First-principles data

PBE predicts that AgCu2Ga in F-43m has a V/N of 14.4 Å^3/atom. PET-OMAD-S (machine-learned potential) gives AuSbSe5Sn2 in P3m1 a V/N of 24.0 Å^3/atom. LDA predicts that MoSSe in P-6m2 (+1.5% biaxial strain in (0001), no Poisson relaxation) has an electron band mass of 0.74 m_e. PET-OMAD-S (machine-learned potential) gives C5Nb2V2W in R-3m a V/N of 10.0 Å^3/atom. r2SCAN+rVV10 predicts that O10Ta3V in Cm has a computed band gap of 1.08 eV. PBE predicts that β-tin Si in I41/amd (remark: doubtful) has a ΔE (vs. Pm-3m phase) of -48.54 meV per atom. PET-OMAD-S (machine-learned potential) gives AgI in Pm-3m a V/N of 26.0 Å^3/atom. Measurements on AgI (P6mm) find a volume of 34.45 Å³/atom (diffraction). PBE+D3(BJ) predicts that Hf3S6Se4Ta2 in P3m1 (+2.4% biaxial strain in (0001), no Poisson relaxation) has a computed band gap of 0.00 eV.